First-principles data

WC-type NbN, (11-20) slab, 8.8 Å slab | GGA-PBEsol | work function 4.16 eV; vs expt.: NbN (phase not stated): work function 3.92 eV
La3In8Pb (Pmmm), Cd dopant on an In site (site 3 of 5), 6.25% Cd doping | GGA-PBE (remark: doubtful) | density of states within about 0.4 eV of the Fermi level 0.519 states/eV per atom
InAlNSb (P3m1), (11-20) slab, 7.8 Å slab | LDA (remark: doubtful: it includes the strain energy of another functional's geometry) | surface energy 0.30 J/m2
CdZnSeTe (R3m) | LDA | computed gap between filled and empty levels 0.000 eV
BaCd2Sb2 (P-3m1), (10-11) slab, 7.3 Å slab | PET-OMAD-S (machine-learned potential) | surface energy 0.29 J/m2
YNbO4 (P2/c), (001) slab, 5.3 Å slab | GGA-PBE | ionization energy 7.26 eV
rutile RuO2 | GGA-PBEsol | volume 10.3 Å³/atom; vs expt.: volume 10.45 Å³/atom (diffraction)
α-NaS (P-62m), (10-10) surface, 4.4 Å film | GGA-PBEsol | surface energy 0.43 J/m2
RuCoSi2 (P21) | GGA-PBE | lattice constant a 4.608 Å | lattice constant b 4.611 Å | lattice constant c 4.612 Å | density 7.328 g/cm³ | mean distance to the nearest neighbour 2.343 Å | β of the conventional cell 90.34 °
WSTe (P-3m1), sheet, 3 layers | PW91 (remark: doubtful) | electron affinity 3.32 eV
Y2O3 (Pbcn), (010) slab, 11.6 Å slab | GGA-PBE | surface energy 1.38 J/m2; vs expt.: Y2O3 (cubic, Ia-3): mean surface energy 1.66 J/m² (surface enthalpy)
TiTaGe2Si2 (C2), (100) slab, 8.5 Å slab | GGA-PBEsol | mean distance to the nearest neighbour 2.561 Å | distance between the film's outermost nuclei 6.788 Å | shortest distance between two atoms 2.539 Å
LiH2N (Fddd), Si dopant on a N site, 25% Si doping | HSE06 | computed gap between filled and empty levels 1.560 eV | net spin moment of the cell 1 μB | largest spin moment on one atom 0.057 μB
Bi2RuFeO6 (R3), Co substituting for Ru, 1 in 4 | GGA-PBE (remark: not the ground state) | largest spin moment on one atom 3.467 μB
YSc2InN4 (P4mm), biaxially strained by -0.75% in the (001) plane | r²SCAN | computed widest gap near the Fermi level 0.790 eV | computed gap between filled and empty levels 0.790 eV
ZrWTe8 (P422) | GGA-PBE | lattice constant a 6.607 Å | lattice constant c 7.029 Å | density 7.013 g/cm³ | mean distance to the nearest neighbour 2.874 Å | shortest distance between two atoms 2.862 Å
Se (P3121), neutral Cu interstitial defect, relative to the pure elements, supercell of 27 atoms | PBE+D4 (remark: doubtful: it includes the strain energy of another functional's geometry) | formation energy 1.44 eV
RhCu2 (I4/mmm) | GGA-PBEsol | volume 12.2 Å³/atom
cristobalite-type GeO2 (P41212), (001) slab, 14.4 Å slab | HSE06@PBE | computed smallest direct gap 4.126 eV; vs expt.: bulk GeO2 (rutile, P42/mnm): band gap 4.6 eV
SnGeSSe (R3m), neutral vacant Sn site, relative to the pure elements, supercell of 28 atoms | SevenNet-l3i5 (machine-learned potential) | formation energy 0.45 eV
2H-LiNbS2 (P63/mmc) | GGA-PBE | volume 15.9 Å³/atom; vs expt.: volume 15.49 Å³/atom (diffraction)
CoPdNi (P3m1) | GGA-PBEsol | density of states within about 0.4 eV of the Fermi level 1.203 states/eV per atom | spin polarisation near the Fermi level -65.31 % | largest spin moment on one atom 1.805 μB
Al7P2As2Sb3 (Cm), Se substituting for As (site 1 of 2), 1 in 6 | HSE06 (remark: doubtful: the step to a band edge, which was taken from another method's bands, may not hold here) | computed gap between filled and empty levels 0.000 eV
Ga2InN3 (R3), P dopant on a N site (site 1 of 4), 1 of 12 replaced | r²SCAN | substitution energy 0.85 eV
ScInGa2Al4P8 (Pm) | PET-OMat-S+D3(BJ) (machine-learned potential) | transverse speed of sound in a polycrystal 3.245 km/s | elastic Debye temperature 389.2 K
MgHgZnTe3 (Imm2) | GGA-PBE | computed widest gap near the Fermi level 0.766 eV | computed gap between filled and empty levels 0.766 eV
Ti2CN (P4/mmm), neutral vacant N site, relative to the pure elements, supercell of 32 atoms | GGA-PBE | formation energy 2.68 eV
Mg3ICl5 (P31m), neutral Mg-on-Cl antisite defect (site 1 of 2), 27-site supercell | rev-vdW-DF2 | net spin moment of the cell 0.999 μB | largest spin moment on one atom 0.052 μB
FeSi-type RuGe, (001) slab, 9.7 Å slab | GGA-PBE | work function 4.67 eV
LiCrRu2 (Fm-3m), Ir dopant on a Ru site, 1 of 16 replaced | GGA-PBE | density of states within about 0.4 eV of the Fermi level 0.771 states/eV per atom
Si (P-1), Ga substitutional (site 1 of 4), 1 of 32 replaced | vdW-DF-cx | computed gap between filled and empty levels 0.000 eV
TiNb3Mo2C3 (P3m1), N dopant on a C site (next to 3 Mo and 3 Nb), 8.33% N doping | GGA-PBE | density of states within about 0.4 eV of the Fermi level 0.545 states/eV per atom